First-principles data

1. ZnTe [P6422], +2.4% biaxial strain in the (11-20) plane, other dimensions held: LDA (remark: without LO-TO splitting) ω_max(Γ) 186 cm^-1 [expt.: unstrained ZnTe (F-43m): highest zone-centre phonon 176.8 cm⁻¹ (inelastic neutron scattering at room temperature)]
2. ordered LiNbSe1.5S0.5 [P3m1, #156], -3% [11-20] uniaxial strain: PBEsol frequency of the lowest Γ-point optical mode (negative values denote imaginary frequencies) 48.53 cm^-1
3. ordered MgS0.6Se0.2Te0.2 [Imm2, #44], P = 2 GPa: PBEsol theoretical Eg^dir 1.980 eV
4. CuCdI3 [C2/m]: rVV10 bulk modulus B0 23 GPa